With PET-OMat-S (machine-learned potential), we obtain for tantalum zirconium carbide (Ta₂ZrC₃) [P4/nmm, tetragonal] an average volume per atom of 11.8 Å³ per atom.
With rVV10, we obtain for AsSe₃S₂F [P1, triclinic] an average volume per atom of 24.8 Å³ per atom.
With PBEsol, we obtain for ordered Al₀.₄In₀.₂Ga₀.₄As [Cm, monoclinic] ((010) in-plane biaxial strain of +2.4%) an average volume per atom of 24.6 Å³ per atom.
Calculations on ordered In₀.₅Ga₀.₂₅Al₀.₂₅P₀.₇₅Sb₀.₂₅ [Cm, monoclinic] ((001) in-plane biaxial strain of -2%) with r2SCAN yield an average volume per atom of 24.5 Å³ per atom.
Calculations on magnesium nickel oxide (MgNiO₂) [I4₁/amd, tetragonal] ((001) in-plane biaxial strain of -1%) with MACE-MPA-0 (machine-learned potential) (remark: not the ground state) yield an average volume per atom of 9.5 Å³ per atom.
Calculations on As4SiS8 [F-43m] (at 2 GPa) with PBEsol yield an average volume per atom of 20.6 Å³ per atom.
Calculations on ordered K₀.₅Na₀.₅ZnSb [P3̄m1, trigonal] with LDA yield an average volume per atom of 26.1 Å³ per atom.
As measured, BaF2 (Fm-3m) has a volume of 19.86 Å³/atom (diffraction). Calculations on barium fluoride (BaF₂) [P6̄2m, hexagonal] with optB88-vdW yield an average volume per atom of 17.9 Å³ per atom.
Calculations on CdHgSe2 [I-42d] with r2SCAN yield an average volume per atom of 29.2 Å³ per atom.
Calculations on ordered Cd₀.₂₅Zn₀.₇₅Te [P4̄m2, tetragonal] ((001) in-plane biaxial strain of -1.6%) with PBEsol+U yield an average volume per atom of 28.8 Å³ per atom.
Calculations on silver zinc indium sulfide (AgZnInS₃) [Cm, monoclinic] with vdW-DF3-opt1 yield an average volume per atom of 22.4 Å³ per atom.
With HSE06, we obtain for ordered In₀.₇₅Al₀.₂₅P₀.₅As₀.₅ [Amm2, orthorhombic] (uniaxial [001] strain of +1.5%) an average volume per atom of 25.7 Å³ per atom.
With PBEsol, we obtain for TaTiSi₂As₂ [P4mm, tetragonal] an average volume per atom of 15.5 Å³ per atom.
With r2SCAN, we obtain for germanium diarsenide (GeAs₂) [Pa3̄, cubic] an average volume per atom of 20.7 Å³ per atom.
With WC, we obtain for the Zn-Pt-Sn compound ZnPtSn [F4̄3m, cubic] an average volume per atom of 19.7 Å³ per atom.
With vdW-DF-cx, we obtain for Pb5S4Se [R-3m] an average volume per atom of 26.4 Å³ per atom.